First-principles data

r2SCAN run on AgGaSnSe4 (I-4) finished: lowest optical phonon at the zone centre (negative if imaginary) = 45.35 cm⁻¹, mean electronic relative permittivity = 7.470, long-wavelength refractive index (mean over directions) = 2.733
MACE-MPA-0 (machine-learned potential) run on Nb3Co4Zn (R-3m), at the lattice parameters of Cr3Co4Zn finished: lowest optical phonon at the zone centre (negative if imaginary) = 86.64 cm⁻¹
r2SCAN run on β-Si3N4, under uniaxial strain of -1% in the [0001] direction finished: lowest optical phonon at the zone centre (negative if imaginary) = 186.9 cm⁻¹, mean lattice thermal conductivity at 300 K = 196.4 W/(m K), lattice thermal conductivity across the c axis at 300 K = 134.1 W/(m K), lattice thermal conductivity along the c axis at 300 K = 321.2 W/(m K), mean lattice thermal conductivity at 300 K with a single isotope of each element = 206.8 W/(m K) [experiment: unstrained Si3N4 (P63/m): thermal conductivity 69 W/(m K) (in the basal plane, 300 K), thermal conductivity 180 W/(m K) (along c, 300 K); unstrained Si3N4 (β, P63/m): thermal conductivity 0.3 W/(cm K) (ceramic, 298 K, hot-pressed)]
r²SCAN+D3(BJ) run on RbNa2SbO4 (I-42m), +2% biaxial strain in the (001) plane finished: lowest optical phonon at the zone centre (negative if imaginary) = 104.2 cm⁻¹, mean electronic relative permittivity = 2.720, long-wavelength refractive index (mean over directions) = 1.649, birefringence (extraordinary less ordinary index) = 0.016
MACE-MPA-0 (machine-learned potential) run on EuMgZnAl (F-43m), external pressure of 1.5 GPa finished: lowest optical phonon at the zone centre (negative if imaginary) = 116.3 cm⁻¹
HSE06 run on BeZn2STe2 (P63mc), +3% biaxial (11-20) strain at constant perpendicular cell length finished: lowest optical phonon at the zone centre (negative if imaginary) = 31.47 cm⁻¹
PBEsol run on Ni5GeAl (P4/mmm) finished: lowest optical phonon at the zone centre (negative if imaginary) = 138.1 cm⁻¹
HSE06 run on Tl3BiS4 (I4/mmm) finished: lowest optical phonon at the zone centre (negative if imaginary) = -111.8 cm⁻¹